Compound	Symmetry	Case	Theory	Remark	Result	expt.
ScTaIr2	Pm	-	SG4	-	electronic DOS in a window of about ±0.2 eV centered on the Fermi energy 0.639 states/eV per atom; average Fermi velocity 4.481 10⁵ m/s	-
MgHfO$_{3}$	R32	-	HSE06	-	theoretical E$_{gap}$ 5.35 eV	-
SrHgIn2Ge	I4mm	-	rev-vdW-DF2	-	electronic DOS in a window of about ±0.2 eV centered on the Fermi energy 0.325 states/eV per atom	-
Ba$_{2}$Pt$_{2}$Zn	R$\bar{3}$m	-	HSE06	-	volume 34.6 Å3/atom	-
Ba$_{3}$In$_{3}$Ge$_{2}$SbO$_{14}$	P321	-	optB86b-vdW	-	theoretical E$_{gap}$ 2.62 eV	-
ordered Ge$_{0.75}$Si$_{0.25}$	R3m	biaxial ε$_{∥}$ = +1%, (0001) plane	LDA	-	volume 22.3 Å3/atom	-
Lu$_{2}$Zr$_{2}$Se$_{7}$	Fd$\bar{3}$m	-	PBEsol	-	formation energy from the elements -1.25 eV per atom	-
CaReF$_{6}$	R$\bar{3}$	-	HSEsol	-	largest on-site spin moment 1.777 Bohr magnetons	-
ordered Zn$_{0.75}$Cd$_{0.25}$S	Pm$\bar{3}$m	-	r2SCAN	-	crystallographic density D$_{x}$ 5.213 g/cc; mean nearest-neighbour (NN) spacing 2.591 Å; unit-cell parameter a 5.182 Å; average distance between Cd and its 6 nearest neighbours 2.591 Å; average distance between Zn and its 6 nearest neighbours 2.591 Å	-
MnSbO$_{2}$I	P2$_{1}$/m	-	HSE06	not the ground state	minimum optical phonon frequency ω$_{min}$ at the Γ point (imaginary modes negative) 40.66 cm^-1	-
BeCd$_{4}$S$_{5}$	I$\bar{4}$	-	MACE-MPA-0 (machine-learned potential)	-	bulk modulus B 55 GPa	-
Mo	Pm$\bar{3}$n	-	PBEsol	-	volume 15.6 Å3/atom	Mo (Im-3m): volume 15.58 Å³/atom (diffraction)
pyrophyllite dehydroxylate (Al$_{2}$Si$_{4}$O$_{11}$)	-	uniaxial strain ∥ [010]: +0.75%	DD-r²SCANH	-	theoretical E$_{gap}$ 8.80 eV	-
Cd$_{2}$ZnSeS$_{2}$	Cmc2$_{1}$	-	PBEsol	-	frequency of the highest optical mode at Γ in the computed cell 306.7 cm^-1	-
Mn$_{3}$Ag$_{3}$O$_{4}$	R$\bar{3}$m	-	r2SCAN	not the ground state	electronic DOS in a window of about ±0.2 eV centered on the Fermi energy 0.248 states/eV per atom; spin polarisation in the vicinity of the Fermi level -99.98 %; largest on-site spin moment 3.830 Bohr magnetons	-
CuZr$_{2}$	C2/m	at a pressure of 5 GPa	r2SCAN	-	maximum first-shell Zr–neighbour separation r$_{max}$ 3.269 Å; relative volume change -4.195 %	-
ScPdCoGa	F$\bar{4}$3m	-	PBEsol	not the ground state	bulk modulus B 147 GPa	-
BaAuIn$_{2}$Si	I4mm	-	HSEsol	-	electronic DOS in a window of about ±0.2 eV centered on the Fermi energy 0.252 states/eV per atom	-
NaGaSi	P6$_{3}$/mmc	-	PBEsol	-	elastic constant C$_{33}$ 34.16 GPa; elastic constant C$_{44}$ 11.81 GPa; Voigt-Reuss-Hill Poisson ratio ν$_{VRH}$ 0.216; polycrystalline longitudinal sound velocity 4.961 km s⁻¹; transverse wave speed c$_{T}$ in a polycrystalline solid 2.986 km s⁻¹; Debye temperature from elastic constants 349.3 K	-
CNH6F	R3m	+1.5% biaxial strain in the (0001) plane	LDA	-	volume 7.6 Å3/atom	-
YInOSe2	P4/nmm	-	HSE06	without LO-TO splitting	ω$_{max}$(Γ) 494 cm^-1	-
InGa$_{5}$P$_{6}$	R3	-	LDA	-	formation energy from the elements -0.37 eV per atom	-
Na$_{2}$ScGaS$_{4}$	I$\bar{4}$	-	LDA	without LO-TO splitting	ω$_{max}$(Γ) 373 cm^-1	-
TlGeGaF6	P3	on the lattice of TlSnGaF6	HSE06	-	theoretical E$_{gap}$ 5.70 eV	-